DFT results

Formula  Symmetry  Case  Method  Remark  Result  experimental value
In5AlAs4Sb2  Pmm2  +5.4% shear strain between [010] and [100]  r²SCAN  -  energy relative to the unstrained cell 5.129 meV/atom; shear stress 1.028 GPa  -
C4H5N3O5  P-1  -  PET-OMAD-S+D3(BJ) (machine-learned potential)  -  lowest optical phonon at the zone centre (negative if imaginary) 73.54 cm⁻¹  -
Hf5CrN6  C2/m  -  SevenNet-0 (machine-learned potential)  not the ground state  formation energy -1.53 eV per atom  -
C8H22N2O20  P-1  at 4.5 GPa  rVV10  -  volume 7.4 Å³ per atom  C8H22N2O20 (P-1) at ambient pressure: volume = 9.01 Å³/atom (298 K, diffraction)
Ta2Al3Ti2  R-3m  -  PET-OMat-S (machine-learned potential)  -  lowest optical phonon at the zone centre (negative if imaginary) 87.47 cm⁻¹  -
pre-perovskite PbTiO3  I4/m  at 10 GPa  r²SCAN  -  volume 13.1 Å³ per atom  PbTiO3 (I4/m) at ambient pressure: volume = 14.65 Å³/atom (293 K, diffraction)
MgZnMo2N4  P-3m1  -3.6% uniaxial strain along [0001]  HSE  -  calculated band gap 1.05 eV  -
C16H10ZnN4O2  P-1  -  rVV10  -  hole mass (harmonic mean over directions) 2.591 m_e  -
C4H12Cl2CuN20  P4nc  -  HISS  -  largest spin moment on one atom 0.783 μB  -
CdHg3S4  P-43m  +1.5% biaxial strain in the (110) plane  TM  -  volume 26.0 Å³ per atom  -
KNp2Te6  Immm  +1% biaxial strain in the (001) plane  HSE  doubtful: the k-points may have missed a band edge, or a crossing of bands  net magnetic moment 0.78 μB per atom  -
Sr2In2Se5  Ima2  -  BLYP  doubtful: it includes the strain energy of another functional's geometry  formation energy -1.17 eV per atom  -